DFT results

We ran mBEEF on SnTe₂ (#14) and found that its calculated E_g^dir is 0.863 eV.
We ran GW (G₀W₀@r2SCAN) on In3GaP2Sb2 (C2) (+1% biaxial strain in the (100) plane) and found that its calculated E_g^dir is 0.717 eV.
Experiment gives Ba0.25Sr0.75TiO3 (alloy, Pm-3m) a band gap of 3.4 eV (film, UV-vis spectrophotometry). We ran DFT (PBEsol) on Ti₄Sr₃BaO₁₂ (#123) and found that its calculated E_g^dir is 2.084 eV.
We ran HSE06 hybrid DFT on SnLiNO (#160) (on the lattice of LiGeNO) and found that its calculated E_g^dir is 2.944 eV.
When SnMgS₂ (#166) (at 2 GPa) is calculated with HISS, the calculated E_g^dir is 1.094 eV.
When Ba2InPO6 (Fm-3m) (+2.25% biaxial strain in the (001) plane, other dimensions held) is calculated with HSE06 hybrid DFT, the calculated E_g^dir is 1.772 eV, the energy relative to the unstrained structure is 13.70 meV atom⁻¹ and the average in-plane stress (tensile positive) is 7.407 GPa.
We ran WC on TaNaN₂ (#166) (at 5 GPa) and found that its calculated E_g^dir is 1.893 eV.
We ran DFT-LDA on BaBi2O4 (C2/m) (+2.4% biaxial strain in the (100) plane, other dimensions held) and found that its calculated E_g^dir is 2.205 eV.
When Mg3BAsO3 (P63/mmc) is calculated with DFT (PBEsol), the calculated E_g^dir is 0.785 eV.
When Zn₂HgCd₂S₅ (#160) is calculated with r2SCAN meta-GGA, the calculated E_g^dir is 1.099 eV.
In experiments on unstrained GaLaO3 (Pnma), the band gap is 4.4 eV. We ran MS-PBEl on orthorhombic GaLaO₃ (-1.5% biaxial strain in the (001) plane) and found that its calculated E_g^dir is 4.040 eV.
We ran r2SCAN+D3(BJ) on Sn₃HfSSe₇ (#156) and found that its calculated E_g^dir is 1.304 eV.